Computed values

TiMn2O6 in #162 was studied in r2SCAN, where its theoretical density equals 4.96 g/cm3, its E_compound − E_competing phases equals 30 meV/atom and its cohesive energy per atom equals 5.55 eV/atom. RhNaO2 in #194 was studied in r²SCAN+rVV10, where its incompressibility equals 140 GPa. CdBa3O4 in #167 was studied in TASK, where its excess of the minimum direct energy gap over E_g (DFT, TASK functional) equals 0.00 eV. Ga6Ba5O14 in #36 was studied in a fit to the RPA's screening (on r²SCAN's bands), where its screening wavenumber equals 1.34 Å⁻¹. Within r2SCAN, Ca3In2O6 in Pbam is found to have a volume per atom of 13 A^3/atom. Within r2SCAN, GaGd3O6 in #36 (temperature: 300) (remark: without scattering by spins) is found to have a LTC in the direction of easiest heat flow at room temperature from the phonon Boltzmann equation at the r2SCAN level of 6.21 W m⁻¹ K⁻¹, a directionally averaged lattice thermal conductivity κ_l at room temperature for a monoisotopic composition (Peierls–Boltzmann equation, r2SCAN) of 5.06 W m⁻¹ K⁻¹, a κ_lat along the a axis at room temperature from the phonon Boltzmann equation in r2SCAN of 4.85 W m⁻¹ K⁻¹, a b-axis lattice thermal conductivity at room temperature from the Boltzmann transport equation with r2SCAN of 4.07 W m⁻¹ K⁻¹ and a c-axis lattice thermal conductivity at room temperature from the Boltzmann transport equation with r2SCAN of 6.21 W m⁻¹ K⁻¹. As measured, it has a thermal conductivity of 3.2 W/(m K) (polycrystal, 98% dense, 295 K, laser flash). AlZnSbTe in #31 (temperature: 600, bands: hse06, carriers: holes, doping: 19) was studied in AMSET without the carriers' screening of phonons (r²SCAN's bands fitted to HSE06's, with spin-orbit coupling), where its μ_p at 600 K from AMSET equals 59 cm² V⁻¹ s⁻¹, its second-best-axis μ_p at 600 K computed with AMSET equals 56 cm² V⁻¹ s⁻¹, its polar optical phonon (POP) fraction of intrinsic hole scattering at 600 K equals 92 %, its intrinsic hole–polar-phonon scattering rate at 600 K equals 58.8 per ps, its μ_p from AMSET at 600 K and 10¹⁹ holes/cm³ equals 43 cm² V⁻¹ s⁻¹ and its AMSET electrical conductivity at 600 K for a hole concentration of 10¹⁹ cm⁻³ equals 68 S/cm. Within the bands' velocities (r²SCAN, with PBEsol's spin-orbit correction), MoTa2Ti in #216 (spin-orbit: if heavy) is found to have an ω_p (r2SCAN + SOC correction, if any) of 7.45 eV.